Simulation summary

GdRu2Si2 in I4/mmm by r2SCAN+rVV10 → net magnetic moment μ 1.44 μ_B/atom; vs lab value: saturation moment per atom = 1.4 μB (ThCr2Si2-type tetragonal, forced ferromagnetic, single crystal, 5 K, magnetization)
stannite-type Cu2FeGeSe4, same cell size and shape as Cu2FeSnSe4 by r2SCAN+rVV10 → net magnetic moment μ 0.00 μ_B/atom
Cr3FeO6 in R3, (0001)-plane biaxial strain: -3%, cell clamped out of plane by DFT-PBE → net magnetic moment μ 0.20 μ_B/atom
HgMn3Te4 in P-3m1 by DFT-PBE → net magnetic moment μ 1.37 μ_B/atom
Sr3HfMn2O9 in P4/mmm by LAK (remark: not the ground state) → net magnetic moment μ 0.41 μ_B/atom
W5Co in Cmmm, under 7.5 GPa pressure by DFT (LDA) → net magnetic moment μ 0.21 μ_B/atom
Ni3SO6 in R3, FM ordering by PBEsol+U → net magnetic moment μ 0.60 μ_B/atom
FeF3 in Pm-3m by PBE+U → net magnetic moment μ 1.25 μ_B/atom